According to DFT (r2SCAN), LaSF in P63/mmc has an atomic volume of 19.6 Å³/atom. Experimentally, LaSF (P4/nmm) has a volume of 19.09 Å³/atom (diffraction).

According to DFT (LDA), K2ScSbTe4 in P2/m has a computed energy gap of 1.14 eV.

At the WC level, Nb5Ga in Cmmm shows a computed energy gap of 0.00 eV.

According to DFT (r2SCAN), SrMg2CuGa in I4mm (in the unit cell of SrMg2AuGa) has a computed energy gap of 0.00 eV.